{"compound": "NaSCN (sodium thiocyanate)", "space_group": "Pnma, no. 62", "system": "(100) face", "method": "r²SCAN", "surface energy γ [J/m2]": 0.16}
{"compound": "Bi2Sr2S5", "space_group": "P-3m1, no. 164", "method": "rev-vdW-DF2", "enthalpy of formation [eV per atom]": -1.22}
{"compound": "LiI", "space_group": "P63mc", "method": "the relaxation of a second structure type (r2SCAN+rVV10)", "change in DFT band gap on transformation to the rock-salt structure [eV]": -0.07, "ΔV/V for the transformation to the NaCl-type structure [%]": -17.4}
{"compound": "Au3Rh3Sc2", "space_group": "Pmmm, no. 47", "system": "(001) face", "method": "r²SCAN", "surface energy γ [J/m2]": 1.69}
{"compound": "Ag2KCl3", "space_group": "Immm, no. 71", "method": "AFQMC on cohesion (against r2SCAN+rVV10)", "AFQMC correction to the cohesive energy [eV per atom]": -0.10}
{"compound": "pyrochlore yttrium iridate", "method": "r²SCAN", "magnetic moment per atom [μ_B/atom]": 0.18}
{"compound": "MoY3O6", "space_group": "R-3, no. 148", "method": "r2SCAN+DMFT at 600 K, paramagnetic", "largest single-axis instantaneous local moment from dynamical mean-field theory [μB]": 2.93, "maximum persistent local magnetic moment along one axis in the paramagnetic state (DMFT) [μB]": 2.78, "Eg (DMFT, paramagnetic) [eV]": 1.76}
{"compound": "NiFeSi", "space_group": "Pnma, no. 62", "method": "r²SCAN", "ρ [g/cm^3]": 6.93, "energy above the lowest-energy combination of other phases [meV atom⁻¹]": 32, "cohesive energy Ec [eV per atom]": 5.02, "N(EF) [per eV per atom]": 0.33}
{"compound": "InHgAsSe", "space_group": "P-4m2, no. 115", "method": "r2SCAN+rVV10", "enthalpy of formation [eV per atom]": -0.27}
{"compound": "NaIn8", "space_group": "I4/mmm", "system": "(301) surface", "method": "r²SCAN", "surface energy γ [J/m2]": 0.34}
{"compound": "ZrKS2F", "space_group": "P21/m, no. 11", "method": "diffusion Monte Carlo on cohesion (with LDA's fixed nodes)", "diffusion Monte Carlo cohesive energy [eV per atom]": 5.03}
{"compound": "C15 BiAu2", "system": "(331) face", "method": "r2SCAN+D4", "surface energy γ [J/m2]": 0.94}
{"compound": "Co2K6O5", "space_group": "P42/mnm, no. 136", "lab value": "volume 19.91 Å³/atom (293 K, diffraction)", "method": "r2SCAN+rVV10", "V/N [Å³ per atom]": 19.1}
{"compound": "LiYO2", "space_group": "P4/nmm", "lab value": "LiYO2 (P21/c): volume 12.87 Å³/atom (diffraction)", "method": "r²SCAN", "V/N [Å³ per atom]": 12.3}
{"compound": "NaCl", "space_group": "P63/mmc", "lab value": "NaCl (Fm-3m): cohesive energy 3.2 eV per atom (single crystal, from experimental ionic cohesive energy, ionization energy and electron affinity), formation enthalpy -411 kJ/mol (298 K, thermochemical table)", "method": "the RPA on formation and cohesion (on r2SCAN's orbitals)", "cohesive energy in the random-phase approximation [eV per atom]": 3.17, "formation energy in the random phase approximation [eV per atom]": -2.09}
{"compound": "AlCdSbTe", "space_group": "R3m, no. 160", "method": "AFQMC on cohesion (against r2SCAN)", "AFQMC correction to the cohesive energy [eV per atom]": 0.11}
{"compound": "Sn5Co6Dy3", "space_group": "Immm, no. 71", "method": "r²SCAN", "V/N [Å³ per atom]": 18.5}
{"compound": "GeTe2 (germanium ditelluride)", "space_group": "P-3m1, no. 164", "system": "(01-12) face", "method": "r2SCAN+rVV10", "workfunction [eV]": 5.18}
{"compound": "BaZnO2 (barium zincate)", "space_group": "P3121, no. 152", "system": "(01-12) face", "method": "r²SCAN", "surface energy γ [J/m2]": 0.84}
{"compound": "V3Si2O8", "space_group": "P21/c, no. 14", "method": "HSE06", "largest atomic magnetic moment [μB]": 2.22, "magnetization [T]": 0.00, "energy of the lowest non-ferromagnetic order relative to the ferromagnetic state [meV per magnetic atom]": -14}
{"compound": "Ga3Co4Ge", "space_group": "R3, no. 146", "method": "r²SCAN", "magnetic moment per atom [μ_B/atom]": 0.40}
{"compound": "Ra5Bi2O2", "space_group": "P4/mmm", "method": "r2SCAN+rVV10", "V/N [Å³ per atom]": 37.0}
{"compound": "FeGeO3 clinopyroxene", "space_group": "C2/c", "method": "r2SCAN+U", "ρ [g/cm^3]": 5.11, "energy above the lowest-energy combination of other phases [meV atom⁻¹]": 8}
{"compound": "Co5FeGe3", "space_group": "P63/mcm, no. 193", "method": "r²SCAN", "largest atomic magnetic moment [μB]": 2.84, "magnetization [T]": 0.50, "unsigned degree of spin polarisation at EF [%]": 36, "energy of the lowest non-ferromagnetic order relative to the ferromagnetic state [meV per magnetic atom]": -21}